tetragonal Ta₂Ga₃ (100) [P4/m, No. 83], 22.1 Å film by PBEsol => work function 4.03 eV
rhombohedral NaSn₂As₂ (112̄0) [R3̄m, No. 166], 8.1 Å film by r²SCAN => work function 4.61 eV
monoclinic RuNiSi₂ (100) [P2₁, No. 4], 9.1 Å film by PBE => work function 4.47 eV
cubic RuCoAl₂ (110) [Fm3̄m, No. 225], 8.2 Å film by LDA => work function 5.03 eV
rocksalt InN (110) [Fm3̄m, No. 225], 6.6 Å film by PBEsol => work function 4.50 eV
Mn₂AlB₂ MAB phase (100) [Cmmm, No. 65], 8.7 Å film by PBE => work function 4.51 eV
hexagonal ZrMoN₂ (112̄0) [P6̄m2, No. 187], 7.3 Å film by PBEsol => work function 3.84 eV
RuGa3 [P42/mnm], (100) surface, 9.6 Å film by LDA => work function 4.45 eV
FeB-type YPt (010) [Pnma, No. 62], 6.7 Å film by PW91 => work function 3.24 eV
trigonal TiSnSe (112̄0) [P3m1, No. 156], 5.0 Å film by PBE => work function 4.02 eV
monoclinic ordered Hf₀.₅Zr₀.₅Si (010) [P2₁/m, No. 11], 3.8 Å film by PW91 => work function 3.73 eV
TiSSe, nanosheet by RPBE (remark: doubtful) => work function 5.23 eV
tetragonal PbSn₄ (100) [I4̄m2, No. 119], 4.7 Å film by PBEsol => work function 4.11 eV
tetragonal Zr₂Ag (001) [I4/mmm, No. 139], 17.9 Å film by PBE => work function 3.78 eV
TiNbO4 [I-4m2], (100) surface, 7.8 Å film by WC => work function 3.81 eV
orthorhombic NiIrSi₂ (100) [Pmn2₁, No. 31], 5.2 Å film by r²SCAN => work function 4.89 eV
WMoSi4 [C2/m], (110) surface, 8.9 Å film by PBE => work function 4.99 eV
SrCuNiAs2 [I-4m2], (100) surface, 6.2 Å film by LDA => work function 3.97 eV
TiTaAl4 [Amm2], (010) surface, 9.7 Å film by PBE => work function 4.31 eV
monoclinic PtAs₂ (001) [C2/m, No. 12], 5.5 Å film by optB88-vdW => work function 4.55 eV
orthorhombic ordered NiGe₀.₅Si₀.₅ (110) [Pmm2, No. 25], 9.1 Å film by PBEsol => work function 4.61 eV
Sc2InN3, (001) film, about 10 Å thick ({110} on the underlying cubic axes), with Ga for the outermost Sc by PBE => work function 5.03 eV
monoclinic NiP2 [C2/c], (001) surface, 9.7 Å film by r²SCAN => work function 5.13 eV
tetragonal PdAu (100) [P4/nmm, No. 129], 5.7 Å film by LDA => work function 5.61 eV
2H-NbS₂, nanosheet, 3 layers by PBE+D3(BJ) => work function 6.08 eV
hexagonal W₂AlN (101̄0) [P6₃/mmc, No. 194], 4.9 Å film by PBEsol => work function 4.36 eV
orthorhombic NiGe (010) [Pmmn, No. 59], 10.1 Å film by PBEsol => work function 4.66 eV
orthorhombic PtGe₂ (100) [Pnnm, No. 58], 11.6 Å film by RPBE => work function 4.51 eV
hexagonal MoFe₃ (0001) [P6₃/mmc, No. 194], 6.1 Å film by PBEsol => work function 5.19 eV
NiCu2 [Immm], (110) surface, 10.2 Å film by PBE => work function 4.95 eV
Cr3TaCN3 [P3m1], (11-20) surface, 5.5 Å film by PBE (remark: doubtful) => work function 3.94 eV
rocksalt TiC (001) [Fm3̄m, No. 225], 6.4 Å film by r2SCAN+rVV10 (remark: doubtful) => work function 4.45 eV [lab value: work function 3.8 eV ((001) face, experiment quoted from Oshima et al.)]